Simulation summary

With WC, we obtain for AlGaNP in P3m1, #156 a calculated electronic band gap of 0.00 eV.

With optB88-vdW, we obtain for L11 NiCu(11-20) (d_slab = 4.9 Å) a calculated electronic band gap of 0.00 eV.

With PBE0, we obtain for MgCoO2 in Pmn21, #31 (remark: not the ground state) a calculated electronic band gap of 3.41 eV.

With LDA, we obtain for Sc2AlN3(10-10) in P-3m1, #164 (d_slab = 8.1 Å) a calculated electronic band gap of 0.72 eV.

With LDA, we obtain for PdNi5Al6(001) in C2/m, #12 (d_slab = 18.4 Å) a calculated electronic band gap of 0.00 eV.

Experiment gives Bi2Se2Te (alloy, R-3m) a band gap of 0.25 eV (ARPES at 10-80 K). Calculations on skippenite (Bi2Se2Te) in R-3m, #166 with HSE06@PBE yield a calculated electronic band gap of 0.96 eV.

In the lab, GaS (beta-GaS, hexagonal layered, P63/mmc) shows a band gap of 2.44 eV (few layers, 10.3 nm, spectroscopic imaging ellipsometry). With HSE06@PBE, we obtain for a 2D sheet of hexagonal GaS (2-layer-thick film) a calculated electronic band gap of 2.81 eV.

Calculations on BaCuRuAs2 in I-4m2, #119 with r2SCAN+rVV10 yield a calculated electronic band gap of 0.00 eV.

Experimentally, ZrAl3 (tetragonal, I4/mmm) has a band gap of 0 eV (a metal, no gap). Calculations on D022 ZrAl3 with LDA yield a calculated electronic band gap of 0.00 eV.

Calculations on cubic Na2S with PBEsol yield a calculated electronic band gap of 2.35 eV.

When InSe (P-6m2) is measured, the band gap is 1.31 eV (4 K, near-band-edge photoluminescence peak). With HSE06@PBE, we obtain for epsilon-InSe a calculated electronic band gap of 0.89 eV.

With PW91, we obtain for Cd3ZnSe2Te2(010) in Cm, #8 (d_slab = 8.9 Å) a calculated electronic band gap of 1.44 eV.

Calculations on Al2NP(11-20) in P3m1, #156 (d_slab = 5.2 Å) with revPBE yield a calculated electronic band gap of 1.51 eV.

With HSEsol, we obtain for GeSc2SeTe3(010) in Imm2, #44 (d_slab = 8.6 Å) a calculated electronic band gap of 0.75 eV.

With PBE0, we obtain for ordered CsBr0.5Cl0.5 in Fm-3m, #225 a calculated electronic band gap of 6.96 eV.

With revPBE, we obtain for CaCN2(11-20) in R-3m, #166 (d_slab = 3.7 Å) a calculated electronic band gap of 3.61 eV.

With r2SCAN+rVV10, we obtain for La5Sn3I in P63/mcm a calculated electronic band gap of 0.00 eV.

With PBE0@PBE, we obtain for Hg2In3GaSe8 in C2, #5 a calculated electronic band gap of 2.16 eV.

Calculations on NaInF4 in R-3m with PBE yield a calculated electronic band gap of 3.96 eV.

When AlAs (F-43m) is measured, the band gap is 2.16 eV (approximate). Calculations on zinc-blende AlAs with HSE06 yield a calculated electronic band gap of 2.13 eV.

Calculations on ordered Sc0.5In0.5N(110) in P4/mmm, #123 (d_slab = 4.5 Å) with PBE0 yield a calculated electronic band gap of 1.44 eV.

With PBE+D3, we obtain for a 2D sheet of MgSnI6 a calculated electronic band gap of 1.02 eV.

Calculations on In2GaAlO6(11-20) in R-3, #148 (d_slab = 7.9 Å) with PBEsol yield a calculated electronic band gap of 1.38 eV.

Experimentally, Si0.5Ge0.5 (alloy, amorphous) has an optical gap of 1.45 eV (film, hydrogenated a-Si,Ge:H, about 50 at.% Ge, glow discharge, Tauc plot). Calculations on ordered Si0.5Ge0.5(010) in Cm, #8 (3.9 Å thick hydrogen-passivated film) with PBEsol yield a calculated electronic band gap of 1.96 eV.